Simulation summary

DFT (r2SCAN) predicts that YNiPb (space group Pnma) has a pressure derivative of the highest mode frequency of 4.1 cm-1/GPa, a Grüneisen parameter of the highest-frequency mode of 1.96, a minimum mode Grüneisen parameter for frequencies at or above 50 cm-1 of 1.1 and a bulk modulus of 90 GPa.
DFT (r2SCAN) gives superfluorous phase B (Mg10Si3O14F4) a pressure derivative of the highest mode frequency of 5.2 cm-1/GPa, a Grüneisen parameter of the highest-frequency mode of 0.82, a minimum mode Grüneisen parameter for frequencies at or above 50 cm-1 of -0.1 and a bulk modulus of 153 GPa.
DFT (r2SCAN) predicts that full-Heusler Ru2TiGe has a pressure derivative of the highest mode frequency of 2.1 cm-1/GPa, a Grüneisen parameter of the highest-frequency mode of 2.08, a minimum mode Grüneisen parameter for frequencies at or above 50 cm-1 of 1.88 and a bulk modulus of 248 GPa.
DFT (r2SCAN) gives As2 Ba2 Cr3 O2 (space group I4/mmm, tetragonal) a pressure derivative of the highest mode frequency of 9.6 cm-1/GPa, a Grüneisen parameter of the highest-frequency mode of 1.55, a minimum mode Grüneisen parameter for frequencies at or above 50 cm-1 of 0.4 and a bulk modulus of 71 GPa.
r2SCAN+rVV10 predicts that Ca1 Se4 Sr3 (space group Cmmm, orthorhombic) has a pressure derivative of the highest mode frequency of 5.1 cm-1/GPa, a Grüneisen parameter of the highest-frequency mode of 1.20, a minimum mode Grüneisen parameter for frequencies at or above 50 cm-1 of -0.1 and a bulk modulus of 48 GPa.
As measured, ZnGeP2 (I-42d) has a bulk modulus of 79 GPa (energy-dispersive x-ray diffraction in a diamond anvil cell). DFT (r2SCAN) predicts that chalcopyrite zinc germanium phosphide (space group I-42d, tetragonal) has a pressure derivative of the highest mode frequency of 6.1 cm-1/GPa, a Grüneisen parameter of the highest-frequency mode of 1.31, a minimum mode Grüneisen parameter for frequencies at or above 50 cm-1 of -0.6 and a bulk modulus of 85 GPa.
r2SCAN+rVV10 gives As1 Sr1 (space group P-62m, hexagonal) a pressure derivative of the highest mode frequency of 6.2 cm-1/GPa, a Grüneisen parameter of the highest-frequency mode of 1.15, a minimum mode Grüneisen parameter for frequencies at or above 50 cm-1 of 0.2 and a bulk modulus of 45 GPa.
DFT (r2SCAN) gives NaBaPdH3 (space group P63/mmc) a pressure derivative of the highest mode frequency of 25.0 cm-1/GPa, a Grüneisen parameter of the highest-frequency mode of 0.61, a minimum mode Grüneisen parameter for frequencies at or above 50 cm-1 of 0.1 and a bulk modulus of 38 GPa.
DFT (r2SCAN) predicts that Hg1 P2 (space group Pna21, orthorhombic) has a pressure derivative of the highest mode frequency of 6.8 cm-1/GPa, a Grüneisen parameter of the highest-frequency mode of 0.91, a minimum mode Grüneisen parameter for frequencies at or above 50 cm-1 of 0.0 and a bulk modulus of 62 GPa.
DFT (r2SCAN) gives Ni1 Si1 V1 (space group Pnma, orthorhombic) a pressure derivative of the highest mode frequency of 4.1 cm-1/GPa, a Grüneisen parameter of the highest-frequency mode of 1.58, a minimum mode Grüneisen parameter for frequencies at or above 50 cm-1 of -0.4 and a bulk modulus of 169 GPa.
DFT (r2SCAN) gives D1a WNi4 a pressure derivative of the highest mode frequency of 2.1 cm-1/GPa, a Grüneisen parameter of the highest-frequency mode of 2.05, a minimum mode Grüneisen parameter for frequencies at or above 50 cm-1 of 1.63 and a bulk modulus of 262 GPa.
DFT (r2SCAN) predicts that PrCu2Si2 (space group I4/mmm) has a pressure derivative of the highest mode frequency of 6.4 cm-1/GPa, a Grüneisen parameter of the highest-frequency mode of 1.97, a minimum mode Grüneisen parameter for frequencies at or above 50 cm-1 of 1.61 and a bulk modulus of 117 GPa.
DFT (r2SCAN) predicts that Nd1 Pd2 Si2 (space group I4/mmm, tetragonal) has a pressure derivative of the highest mode frequency of 7.9 cm-1/GPa, a Grüneisen parameter of the highest-frequency mode of 2.66, a minimum mode Grüneisen parameter for frequencies at or above 50 cm-1 of 1.63 and a bulk modulus of 134 GPa.
DFT (r2SCAN) gives strontium pyroniobate (Sr2Nb2O7) (space group Cmc21, orthorhombic) a pressure derivative of the highest mode frequency of 4.4 cm-1/GPa, a Grüneisen parameter of the highest-frequency mode of 0.51, a minimum mode Grüneisen parameter for frequencies at or above 50 cm-1 of -0.1 and a bulk modulus of 99 GPa.
DFT (r2SCAN) predicts that B2 Rh3 Y1 (space group P6/mmm, hexagonal) has a pressure derivative of the highest mode frequency of 5.7 cm-1/GPa, a Grüneisen parameter of the highest-frequency mode of 2.18, a minimum mode Grüneisen parameter for frequencies at or above 50 cm-1 of 0.2 and a bulk modulus of 225 GPa.
DFT (r2SCAN) gives Hg1 Mg1 O2 (space group R-3m, rhombohedral) a pressure derivative of the highest mode frequency of 5.8 cm-1/GPa, a Grüneisen parameter of the highest-frequency mode of 0.82, a minimum mode Grüneisen parameter for frequencies at or above 50 cm-1 of -0.1 and a bulk modulus of 97 GPa.
r2SCAN+rVV10 predicts that Bi1 In3 S6 (space group P21/m, monoclinic) has a pressure derivative of the highest mode frequency of 7.3 cm-1/GPa, a Grüneisen parameter of the highest-frequency mode of 0.66, a minimum mode Grüneisen parameter for frequencies at or above 50 cm-1 of -0.5 and a bulk modulus of 32 GPa.
DFT (r2SCAN) gives Eu1 Pt2 (space group Fd-3m, cubic) a pressure derivative of the highest mode frequency of 3.7 cm-1/GPa, a Grüneisen parameter of the highest-frequency mode of 2.61, a minimum mode Grüneisen parameter for frequencies at or above 50 cm-1 of 0.8 and a bulk modulus of 146 GPa.
DFT (r2SCAN) gives Al5 La1 Ni2 (space group Immm, orthorhombic) a pressure derivative of the highest mode frequency of 5.0 cm-1/GPa, a Grüneisen parameter of the highest-frequency mode of 1.13, a minimum mode Grüneisen parameter for frequencies at or above 50 cm-1 of 0.77 and a bulk modulus of 101 GPa.
As measured, Sr3(PO4)2 (R-3m) has a bulk modulus of 89.5 GPa (powder, room-temperature synchrotron XRD in multianvil press to 20 GPa). DFT (r2SCAN) gives alpha-strontium phosphate (space group R-3m, rhombohedral) a pressure derivative of the highest mode frequency of 4.4 cm-1/GPa, a Grüneisen parameter of the highest-frequency mode of 0.39, a minimum mode Grüneisen parameter for frequencies at or above 50 cm-1 of 0.26 and a bulk modulus of 96 GPa.
DFT (r2SCAN) gives Al2 Li1 Pd1 (space group Fm-3m, cubic) a pressure derivative of the highest mode frequency of 5.0 cm-1/GPa, a Grüneisen parameter of the highest-frequency mode of 1.32, a minimum mode Grüneisen parameter for frequencies at or above 50 cm-1 of 1.32 and a bulk modulus of 115 GPa.
DFT (r2SCAN) predicts that tetragonal copper manganese arsenide has a pressure derivative of the highest mode frequency of 4.0 cm-1/GPa, a Grüneisen parameter of the highest-frequency mode of 1.43, a minimum mode Grüneisen parameter for frequencies at or above 50 cm-1 of 1.43 and a bulk modulus of 83 GPa.
DFT (r2SCAN) predicts that RuP (space group Pnma) has a pressure derivative of the highest mode frequency of 1.2 cm-1/GPa, a Grüneisen parameter of the highest-frequency mode of 0.53 and a bulk modulus of 204 GPa.
r2SCAN+U gives F5 Fe1 Y1 (space group C2/c, monoclinic) a pressure derivative of the highest mode frequency of 8.6 cm-1/GPa, a Grüneisen parameter of the highest-frequency mode of 1.45, a minimum mode Grüneisen parameter for frequencies at or above 50 cm-1 of -17.5 and a bulk modulus of 92 GPa.
Experimentally, Zr2CS (P63/mmc) has a bulk modulus of 186 GPa (MAX phase). DFT (r2SCAN) predicts that zirconium carbosulfide MAX phase has a pressure derivative of the highest mode frequency of 4.6 cm-1/GPa, a Grüneisen parameter of the highest-frequency mode of 1.41, a minimum mode Grüneisen parameter for frequencies at or above 50 cm-1 of 0.87 and a bulk modulus of 173 GPa.
r2SCAN+rVV10 predicts that C2H6KN4O4P (space group Fdd2, orthorhombic) has a pressure derivative of the highest mode frequency of 1.2 cm-1/GPa, a Grüneisen parameter of the highest-frequency mode of 0.01, a minimum mode Grüneisen parameter for frequencies at or above 50 cm-1 of -0.28 and a bulk modulus of 32 GPa.
r2SCAN+rVV10 gives Br4 O1 Rb6 (space group R-3c, rhombohedral) a pressure derivative of the highest mode frequency of 9.6 cm-1/GPa, a Grüneisen parameter of the highest-frequency mode of 0.53, a minimum mode Grüneisen parameter for frequencies at or above 50 cm-1 of 0.1 and a bulk modulus of 15 GPa.
DFT (r2SCAN) predicts that η-diiron carbide has a pressure derivative of the highest mode frequency of 3.5 cm-1/GPa, a Grüneisen parameter of the highest-frequency mode of 1.24, a minimum mode Grüneisen parameter for frequencies at or above 50 cm-1 of 0.42 and a bulk modulus of 238 GPa.
DFT (r2SCAN) predicts that Ce1 Fe2 Si2 (space group I4/mmm, tetragonal) has a pressure derivative of the highest mode frequency of 6.9 cm-1/GPa, a Grüneisen parameter of the highest-frequency mode of 2.20, a minimum mode Grüneisen parameter for frequencies at or above 50 cm-1 of 0.98 and a bulk modulus of 114 GPa.
DFT (r2SCAN) predicts that Ba1 Ge7 P12 (space group R-3, rhombohedral) has a pressure derivative of the highest mode frequency of 4.6 cm-1/GPa, a Grüneisen parameter of the highest-frequency mode of 0.52, a minimum mode Grüneisen parameter for frequencies at or above 50 cm-1 of 0.2 and a bulk modulus of 50 GPa.
r2SCAN+U predicts that Ba1 Mo2 O14 P4 (space group C2/c, monoclinic) has a pressure derivative of the highest mode frequency of 3.5 cm-1/GPa, a Grüneisen parameter of the highest-frequency mode of 0.17 and a bulk modulus of 59 GPa.
DFT (r2SCAN) predicts that wurtsalt ZnZrN2 (space group P3m1) has a pressure derivative of the highest mode frequency of 4.9 cm-1/GPa, a Grüneisen parameter of the highest-frequency mode of 1.37, a minimum mode Grüneisen parameter for frequencies at or above 50 cm-1 of 1.34 and a bulk modulus of 193 GPa.